Simulation summary

Formula	Space group	Case	Theory	Theoretical minimum direct band gap [eV]	experiment
cubic perovskite CaZrO3	-	under an applied pressure of 3 GPa	GW (G0W0@PBE)	5.414	-
cubic Li3Bi	Fm-3m	-2.25% [111] uniaxial strain	GW (G0W0@PBE)	1.898	-
HgNCl	P21/c	at 4 GPa	HSE06@PBE	2.373	-
3C-SiC	-	-0.5% (001) biaxial strain	GW (G0W0@PBE)	5.618	unstrained SiC (3C, F-43m): smallest direct gap = 6.0 eV (298 K)
ordered PbZr0.5Ti0.5O3	Pmm2	-	PBEsol+U	2.722	-
MgZnO2	R3m	+1.5% biaxial strain in the (0001) plane	HSE06@PBE	3.287	MgZnO2 (alloy, P63mc): band gap = 4.5 eV (film)
ordered ZnS0.25Se0.5Te0.25	I-4	+2.25% [100] uniaxial strain	HSE06@PBE	2.004	-
ordered Al0.5Ga1.5O3	Cm	-1% (010) biaxial strain	PBE0@PBE	5.329	Al0.5Ga1.5O3 (alloy, monoclinic beta, C2/m): band gap = 5.15 eV (film, XPS energy loss onset)
RbF	Fm-3m	at the lattice parameters of CsF	HSE06@PBE	6.842	unstrained RbF (rock salt, Fm-3m): band gap = 10.3 eV (mostly low-temperature values)
In5AlSb6	P3m1	at the lattice parameters of Ga5AlSb6	HSE06	1.287	-
ordered Ge0.25Si0.75O2	R3m	-	LDA	4.753	-
PAsO4	Cmcm	-	HSEsol	2.449	-
AgLi3H8N4	I-4	-	HSE06@PBE	3.557	-
Al2B3N4P	Imm2	[001]–[100] shear strain: +3.38%	PBE+D3	1.076	-
ordered Ga0.75Al0.25N	Cm	-	HSE06@PBE	3.747	Ga0.75Al0.25N (alloy, P63mc): band gap = 3.95 eV (film, 106 nm, 300 K, spectroscopic ellipsometry)
CaMg2Bi2	P-3m1	+1% (0001) biaxial strain	PBE	0.432	-
AlB5As6	Pm	-	rev-vdW-DF2	0.656	-
BeHgZn2Te4	C2	-	HSE06@PBE	1.816	-
ordered In0.5Al0.5ScO3	R3	+0.5% (0001) biaxial strain	HSE06	5.436	-
Zn2HgS2Se	Cm	-	PBEsol+D3(BJ)	0.983	-
ordered ZnS0.5Se0.5	P-4m2	-0.8% (001) biaxial strain	HSE06@PBE	2.736	-
thortveitite-type Mg2P2O7	-	-	HSE06@PBE	7.656	-
CuBiBr2I2	P2/m	under an applied pressure of 6 GPa	LDA+U	1.085	-
tetragonal SrZrO3	-	-	PBEsol	3.741	-
TlPbI3	Pm-3m	-	GW (G0W0@PBE)	1.794	TlPbI3 (Cmcm): band gap = 2.25 eV (single crystal)
Ba2CaWO6	I4/m	(110)-plane biaxial strain: -4.5%, cell clamped out of plane	r²SCAN	3.501	unstrained Ba2CaWO6 (I4/m): band gap = 3.6 eV (powder, diffuse reflectance)
cubic SrHfO3	-	-	PBEsol	3.970	SrHfO3 (Pnma): band gap = 6.1 eV (film, spectroscopic ellipsometry)
TaNbO5	P2_1/m	-	PBEsol	2.178	-
rock-salt MgS	Fm-3m	at 5 GPa	LDA	3.865	-
ordered Hf0.75Zr0.25O2	Amm2	-	SCAN	5.019	-
ordered Sn0.2Ge0.8Se0.2Te0.8	Cm	+1% (010) biaxial strain	HSE06@PBE	0.751	-
alpha-CdSO4	-	+2% (100) biaxial strain	HSE06@PBE	5.009	-